{"formula": "rhombohedral MoZr3C4", "sg": "R-3m, #166", "case": "neutral O(i) center, 32-atom supercell, elemental reference states", "xc": "LDA", "remark": "doubtful: it includes the strain energy of another functional's geometry", "defect formation enthalpy ΔHf [eV]": -0.4}
{"formula": "zincblende aluminium antimonide (110)", "case": "10.9 Å thick film", "xc": "r2SCAN", "conduction band minimum below the vacuum level [eV]": 4.4, "expt.": "electron affinity = 3.65 eV (single crystal, (110) face, photoelectric threshold minus gap)"}
{"formula": "fluorite-type cobalt disilicide", "sg": "Fm-3m, #225", "case": "Mn(Co) center, 1-in-8 replacement", "xc": "PET-OMat-S (machine-learned potential)", "substitution energy E_sub [eV]": 1.3}
{"formula": "orthorhombic CuCoGe2 (100)", "sg": "Pmn21, #31", "case": "3.5 Å thick film", "xc": "PBEsol", "work function Φ [eV]": 4.7}
{"formula": "MgZn3O4", "sg": "P3m1", "case": "Cu substituting for Mg, 1 in 4", "xc": "HSE06", "remark": "doubtful", "computed largest spacing between adjacent energy levels near the Fermi level [eV]": 2.774, "expt.": "Mg0.25Zn0.75O (alloy, wurtzite, P63mc): band gap = 3.8 eV (film, 300 K, optical absorption)"}
{"formula": "triclinic SiGe", "sg": "P1, #1", "xc": "r2SCAN", "unit-cell edge length a [Å]": 3.925, "cell parameter along the b axis [Å]": 5.541, "c-axis lattice parameter [Å]": 10.37}
{"formula": "alpha-elemental bismuth (11-20)", "case": "11.5 Å thick film", "xc": "PBE", "surface energy γ [J/m^2]": 0.4, "expt.": "Bi (phase not stated): mean surface energy = 0.5 J/m² (513 K)"}
{"formula": "6H-cadmium diiodide", "sg": "P3m1, #156", "case": "2D slab, 4-layer", "xc": "r2SCAN+D4", "conduction band minimum below the vacuum level [eV]": 3.9}